Task: estimate the SevenNet-l3i5+D3(BJ) (machine-learned potential) result for Sn<sub>2</sub>PtSSe<sub>5</sub> [Cm, #8].
Answer: V/N 23.3 Å3/atom

Q: What does GGA-PBE give for AlIn<sub>3</sub>P<sub>2</sub>AsSb [Pmm2, #25]?
A: The V/N is 27.8 Å3/atom.

Task: estimate the PET-MAD-S 1.6 (machine-learned potential) result for ZrPbH<sub>3</sub> [Cmcm, #63].
Answer: V/N 13.3 Å3/atom

Q: What does MACE-MPA-0 (machine-learned potential) give for LiBi<sub>2</sub> [Cmcm, #63]?
A: The V/N is 28.1 Å3/atom.

Q: What does GGA-PBE give for K2LiP [Cmcm]?
A: The V/N is 28.8 Å3/atom.

Task: estimate the MACE-MPA-0+D3(BJ) (machine-learned potential) result for InGaSc2O6 [Cm].
Answer: V/N 12.8 Å3/atom

Task: estimate the r²SCAN result for Cu2BrCl [P-4m2].
Answer: V/N 20.9 Å3/atom

Q: What does MACE-MPA-0 (machine-learned potential) give for BaPbGe<sub>2</sub>O<sub>6</sub> [P4/mmm, #123]?
A: The V/N is 12.3 Å3/atom.

Task: estimate the MACE-MPA-0 (machine-learned potential) result for CaFe<sub>2</sub>PAs [I4mm, #107].
Answer: V/N 15.4 Å3/atom

Q: What does SevenNet-0 (machine-learned potential) give for α-SnS [Pnma, #62]?
A: The V/N is 25.6 Å3/atom.
When it is measured, the volume is 24.54 Å³/atom (diffraction).

Task: estimate the GGA-PBE result for CaMg3F8 [Pm-3m].
Answer: V/N 11.3 Å3/atom

Q: What does GGA-PBE give for WC-type VN?
A: The V/N is 8.6 Å3/atom.
Measurements on VN (Fm-3m) find a volume of 8.77 Å³/atom (diffraction).

Task: estimate the GGA-PBE result for LuScAsP [I-4m2, #119].
Answer: V/N 21.0 Å3/atom

Q: What does GGA-PBEsol give for BaSrZnAs<sub>2</sub> [P3m1, #156]?
A: The V/N is 28.4 Å3/atom.

Task: estimate the PBE+D4 result for RbNaH<sub>2</sub>O<sub>2</sub> [Pm, #6].
Answer: V/N 16.6 Å3/atom

Q: What does GGA-PBEsol give for W [Im-3m, #229]?
A: The V/N is 15.7 Å3/atom.
Experimentally, it has a volume of 15.85 Å³/atom (diffraction).

Task: estimate the PET-MAD-S 1.6 (machine-learned potential) result for ZrHf<sub>5</sub>C<sub>2</sub>N<sub>4</sub> [C2/m, #12].
Answer: V/N 12.0 Å3/atom

Task: estimate the GGA-PBE result for CdZnSSe [R3m].
Answer: V/N 24.8 Å3/atom

Task: estimate the PET-MAD-S 1.6 (machine-learned potential) result for Mg<sub>5</sub>S<sub>3</sub>Se<sub>2</sub> [Cm, #8].
Answer: V/N 24.1 Å3/atom

Task: estimate the GGA-PBE result for Ga<sub>2</sub>AlP<sub>3</sub> [P3m1, #156].
Answer: V/N 20.9 Å3/atom

Q: What does GGA-PBEsol give for TaAsO [P2<sub>1</sub>/c, #14]?
A: The V/N is 15.2 Å3/atom.

Task: estimate the GGA-PBEsol result for CdZnSe2 [Pmc21].
Answer: V/N 25.2 Å3/atom

Task: estimate the GGA-PBE result for CdCo<sub>2</sub>O<sub>4</sub> [Fd-3m, #227].
Answer: V/N 10.7 Å3/atom

Task: estimate the GGA-PBEsol result for TaNb<sub>3</sub>O<sub>10</sub> [P1, #1].
Answer: V/N 12.0 Å3/atom